Computed values

r2SCAN gives a (110)-oriented surface of cubic PbAuCa (F-43m) a workfunction of 3.59 eV. PBE gives beta1-ZnNi a volume of 12.1 Å³ per atom. Measurements on it find a volume of 12.19 Å³/atom (diffraction).